First-principles data

Ge2NF [Aem2, orthorhombic], at a pressure of 1.5 GPa
functional: rev-vdW-DF2
volume: 14.4 A^3/atom

L12 AuPd3 [Pm-3m, cubic]
functional: r²SCAN
volume: 15.6 A^3/atom

Sc2InGaO6 [R3], -2% uniaxial strain along [0001]
functional: GGA-PBEsol
volume: 11.2 A^3/atom

AgCuS2 [P21/c, monoclinic], +0.75% isotropic strain within the (001) plane
functional: PET-OMat-S (machine-learned potential)
remark: doubtful: it relaxed to a cell whose proportions differ from the given one's by over 8%
volume: 18.9 A^3/atom

GaAl7N8 [P3m1]
functional: PET-OMAD-S (machine-learned potential)
volume: 10.6 A^3/atom

W2MoO9 [Cmmm, orthorhombic], -1.5% isotropic strain within the (100) plane
functional: MACE-MPA-0 (machine-learned potential)
volume: 15.3 A^3/atom

ZrO2 (zirconium dioxide) [Pca21, orthorhombic], uniaxial strain ε = +1.2% along [001]
functional: GGA-PBEsol
volume: 11.3 A^3/atom
experiment: unstrained ZrO2 (Pca21): volume 11.28 Å³/atom (diffraction)

ordered PbZr0.5Ti0.5O3 [P21/c, monoclinic]
functional: GGA-PBEsol
volume: 12.9 A^3/atom

B2 NiAl [Pm-3m]
functional: GGA-PBEsol
volume: 11.8 A^3/atom
experiment: volume 11.96 Å³/atom (diffraction)

AgCuAl2 [P-6m2, hexagonal]
functional: GGA-PBE
volume: 15.4 A^3/atom

InGaAlN3 [P3m1, trigonal], uniaxial strain ε = +2.4% along [0001]
functional: GGA-PBEsol
volume: 12.5 A^3/atom

chalcopyrite copper gallium selenide, -0.8% isotropic strain within the (001) plane
functional: GGA-PBEsol
volume: 21.6 A^3/atom
experiment: unstrained CuGaSe2 (I-42d): volume 21.76 Å³/atom (293 K, diffraction)

B4N3As [P3m1, trigonal]
functional: GFN1-xTB (tight binding)
volume: 7.7 A^3/atom

Ga7AlP8 [P3m1], -3% biaxial strain in the (0001) plane
functional: PET-MAD-S 1.6+D3(BJ) (machine-learned potential)
volume: 19.0 A^3/atom

fluorite-type PtGa2 [Fm-3m]
functional: GGA-PBE
volume: 18.1 A^3/atom
experiment: volume 17.21 Å³/atom (diffraction)

RbC8 [Fddd], -1.5% uniaxial strain along [010]
functional: GGA-PBE
volume: 13.6 A^3/atom

LaPd2Ge2 [I4/mmm], at 6 GPa
functional: GGA-PBEsol
volume: 18.2 A^3/atom

YSc2Al3N6 [Cm, monoclinic]
functional: MACE-MPA-0 (machine-learned potential)
volume: 13.2 A^3/atom

CuAlCr4S8 [F-43m, cubic], -0.5% isotropic strain within the (111) plane
functional: MACE-MPA-0 (machine-learned potential)
volume: 17.5 A^3/atom

body-centered cubic nickel, at a pressure of 2.5 GPa
functional: DFT-LDA
volume: 9.9 A^3/atom
experiment: Ni (Fm-3m) at ambient pressure: volume 10.94 Å³/atom (293 K, diffraction)

Re2MoO9 [P4/mmm, tetragonal], -1.2% isotropic strain within the (001) plane
functional: PET-MAD-S 1.6 (machine-learned potential)
volume: 13.0 A^3/atom

zinc-blende beryllium sulphide
functional: GGA-PBE
volume: 14.5 A^3/atom

TaIrCo2 [P4/mmm, tetragonal]
functional: GGA-PBEsol
volume: 12.7 A^3/atom

ZrIn3N4 [Pm-3m]
functional: GGA-PBEsol
volume: 12.7 A^3/atom

rhombohedral aluminium carbide, -0.8% isotropic strain within the (0001) plane
functional: GGA-PBE
volume: 11.5 A^3/atom
experiment: unstrained Al4C3 (R-3m): volume 11.42 Å³/atom (diffraction)

PdTeSe [P3m1, trigonal]
functional: PBE+D3(BJ)
volume: 21.5 A^3/atom

Pb5Sn2S5Se2 [R3m, rhombohedral], -1.5% isotropic strain within the (10-10) plane
functional: PET-OMAD-S (machine-learned potential)
volume: 25.6 A^3/atom

GaSBr [Pmmn, orthorhombic], uniaxial strain ε = -3.6% along [010]
functional: revPBE+D3
volume: 23.2 A^3/atom

Zr2SeTe3 [P3m1]
functional: rVV10
volume: 30.3 A^3/atom

Li2CuAs [Fm-3m]
functional: r2SCAN+D3(BJ)
volume: 12.9 A^3/atom

LiAgSnNi3O8 [R3m, rhombohedral]
functional: PET-OMat-S (machine-learned potential)
volume: 11.4 A^3/atom

YMo6S8 [R-3, rhombohedral]
functional: DFT-LDA
volume: 17.1 A^3/atom